DFT results

1. PtSe₂ in R3̄m, at 1 gigapascals: rVV10 volume per atom 22.9 Å^3/atom; vs expt.: PtSe2 (P-3m1) at ambient pressure: volume = 20.18 Å³/atom (diffraction)